Calculated properties

| formula | space group | method | result | lab value |
|---|---|---|---|---|
| PbHfO3 | R3c | HSE06 hybrid DFT | calculated minimum direct band gap 4.02 eV | PbHfO3 (perovskite, Pbam): band gap = 3.4 eV (optical measurement) |
| Ga2SnS4 | No. 156 | HSE06 hybrid DFT | calculated minimum direct band gap 2.54 eV | - |
| AgGaTe2 | No. 122 | DFT (PBE) | calculated minimum direct band gap 0.18 eV | band gap = 1.32 eV (chalcopyrite, direct) |
| La2PtO2 | No. 164 | HSE06 hybrid DFT | calculated minimum direct band gap 2.02 eV; crystallographic density D_x 8.33 g/cc; energy relative to competing phases 107 meV atom⁻¹ | - |